Computed values

Within PBEsol+DMFT at 600 K with J = 1 eV and a fixed double counting, TiMnSi4 in F222 (j: 1.0, double counting: fixed, bands: pbesol, kelvin: 600) is found to have a relative DMFT spectral weight of the magnetic ions at the poorer gap edge (taken as 0 for no gap or a gap set by a wide band) of 0.00 %. SiO2 in I-42d was studied in r²SCAN, where its enthalpy of formation equals -2.66 eV/atom. When SiO2 (cristobalite) is measured, the formation enthalpy is -909.5 kJ/mol (298 K). Within r²SCAN, HfGaAuO3 in R-3 is found to have an atomic volume of 17.2 Å³/atom. Within r²SCAN+U, W2O5 in P2/m is found to have an enthalpy of formation of -2.08 eV/atom. In the lab, W2O5 (phase not stated) shows a formation enthalpy of -337.9 kcal/mol (298 K). Si3N4 in I-42m was studied in r²SCAN, where its atomic volume equals 10.1 Å³/atom. When Si3N4 (P63/m) is measured, the volume is 10.39 Å³/atom (150 K, diffraction). Within r²SCAN, Ni3LaSb2O12 in P-3 (remark: the magnetic order is undecided) is found to have a site magnetic moment (max.) of 1.87 Bohr magnetons, a saturation magnetisation μ_0M_s of 0.17 T, a Fermi-level spin polarization magnitude of 100 % and an energy gain of the FM state over the most stable alternative spin configuration of 0.0 meV per magnetic atom. Within r²SCAN, Hg2Mn4Ba3As4 in C2/m is found to have an atomic volume of 25.2 Å³/atom. Within r²SCAN+rVV10, VIr2O7 in Pna21 is found to have a magnetization M of 0.00 μB/atom. Within r²SCAN+U, CrZnO3 in P-1 is found to have an incompressibility of 177 GPa. LaPtSb in F-43m was studied in the relaxation of a second structure type (r²SCAN), where its calculated Kohn–Sham gap of the ZrBeSi-type polymorph relative to the original structure equals -0.32 eV and its ΔV/V for the transformation to the ZrBeSi structure type equals -4.1 %. Ti3Ag2Ge3 in C2/m was studied in r²SCAN, where its atomic volume equals 16.5 Å³/atom. WSb2Se5 in C2 was studied in r²SCAN+rVV10, where its atomic volume equals 25.8 Å³/atom. Within r²SCAN+rVV10, CuCoAuSe3 in P21/m is found to have an atomic volume of 18.7 Å³/atom. SrMgZr2N4 in R-3m was studied in r²SCAN, where its incompressibility equals 174 GPa. TaTiO4 in I41/a was studied in r²SCAN+U, where its atomic volume equals 11.4 Å³/atom. InNiBaO4 in P21 was studied in r²SCAN+U, where its magnetization M equals 0.00 μB/atom. Within r²SCAN, Sn2ZnCa in Cmcm is found to have an atomic volume of 24.7 Å³/atom. Within r²SCAN, the (211) Ra4CsB3N6 surface in Im-3m is found to have a γ_surf of 0.49 J/m2. Within r²SCAN+U, NiBF6 in P-1 (remark: the magnetic order is undecided) is found to have a site magnetic moment (max.) of 1.70 Bohr magnetons, a saturation magnetisation μ_0M_s of 0.12 T and an energy gain of the FM state over the most stable alternative spin configuration of 0.0 meV per magnetic atom. Sc3Se4 in Cmmm (spin-paired calculation) was studied in r²SCAN+rVV10, where its ρ equals 4.77 g/cm^3, its cohesive energy of the solid equals 5.33 eV/atom and its D(E_F) equals 0.291 per eV per atom. Li15Mn4O13P7 in P2 was studied in HSE06, where its magnetization M equals 0.00 μB/atom. La2AlN3 in Pnma was studied in r²SCAN, where its magnetization M equals 0.00 μB/atom. Bi2NbSb in Cm was studied in r²SCAN+rVV10, where its enthalpy of formation equals -0.01 eV/atom. Within r²SCAN+rVV10, the (211) PbCdPd2 surface in Fm-3m is found to have a work function of 4.34 eV.